First-principles data

crystal; space group; case; functional; remark; result; experiment
InFeBaO4; Pc; -; r²SCAN+U; -; ΔEf -2.18 eV/atom; -
C2N2S; Pbca; -; HSE06+D3; -; calculated bandgap 5.45 eV; -
CrAlNiLi2O5; R3m; -; r²SCAN+U; -; "maximum local magnetic moment 2.39 Bohr magnetons; net magnetization 0.27 T; energy gain of the FM state over the most stable alternative spin configuration -28 meV per magnetic atom"; -
MnFeO3H; Pbcn; -; r²SCAN+U+rVV10; -; "maximum local magnetic moment 4.12 Bohr magnetons; net magnetization 0.00 T; energy gain of the FM state over the most stable alternative spin configuration -98 meV per magnetic atom"; -
SnMnS2; C2/c; -; r²SCAN+rVV10; -; "D_calc 4.37 g/cc; decomposition energy (negative if stable) 69 meV per atom; cohesive energy Ec 4.01 eV/atom"; -
Mn8CuAl3B8; P2/m; double counting: fixed, bands: r2scan, kelvin: 600; r²SCAN+DMFT at 600 K with a fixed double counting; -; spectral weight on magnetic ions normalised to the total at the poorer edge of the DMFT energy gap, assigned 0 if there is no gap or a broad band sets it 0.00 %; -
Zr2Ti6CrMn6Fe9; R-3m; (0001) surface; DFT-r2SCAN; -; specific surface energy 2.37 J m⁻²; -
FeW2Ti; Fm-3m; -; DFT-r2SCAN; -; K0 210 GPa; -
Sr3V4O12; Im-3m; -; DFT-r2SCAN; -; magnetization M 0.00 μ_B/atom; -
CaFe2O4-type TiCrNaO4; -; -; r²SCAN+U; -; ΔEf -2.73 eV/atom; -
HfPd2O5; P2/m; -; DFT-r2SCAN; the magnetic order is undecided; magnetization M 0.02 μ_B/atom; -
YNbO4; I41/amd; -; DFT-r2SCAN; -; calculated bandgap 4.61 eV; YNbO4 (C2/c): band gap 4.1 eV (powder, absorption edge and luminescence excitation)
Sn5Co4; P4/mmm; -; DFT-r2SCAN; the magnetic order is undecided; magnetization M 0.00 μ_B/atom; -
Si4CN4; P21; -; DFT-r2SCAN; -; calculated Eg (direct) 5.08 eV; -
LaCuO3; R-3c; -; r²SCAN+U; -; "D_calc 7.21 g/cc; decomposition energy (negative if stable) 14 meV per atom"; -
ReTaBaNaO6(1 1 0) surface; P4/nmm; -; DFT-r2SCAN; -; specific surface energy 1.32 J m⁻²; -
Li4SnTe4; Aea2; -; HSEsol; -; "calculated Eg (direct) 1.89 eV; D_calc 4.14 g/cc; decomposition energy (negative if stable) 26 meV per atom"; -
HfZrSnO6; P-31c; -; r²SCAN+rVV10; -; calculated Eg (direct) 4.11 eV; -
WSb2F; P-3; -; r²SCAN+rVV10; -; atomic volume 22.2 Å3/atom; -
HfPtTeSe6; P2/m; -; r²SCAN+rVV10; -; "D_calc 7.24 g/cc; decomposition energy (negative if stable) 34 meV per atom; cohesive energy Ec 4.14 eV/atom"; -
Cu5YS4; C2/m; -; r²SCAN+rVV10; -; "D_calc 5.47 g/cc; decomposition energy (negative if stable) 34 meV per atom; cohesive energy Ec 4.48 eV/atom"; -
AlGaLa(0001) surface; P3m1; -; DFT-r2SCAN; -; specific surface energy 1.27 J m⁻²; -
Co3Mo4Ti; R-3m; -; DFT-r2SCAN; -; "shear modulus μ 88 GPa; elastic modulus 233 GPa"; -
GeSiSe4; Pc; -; r²SCAN+rVV10; -; ΔEf -0.38 eV/atom; -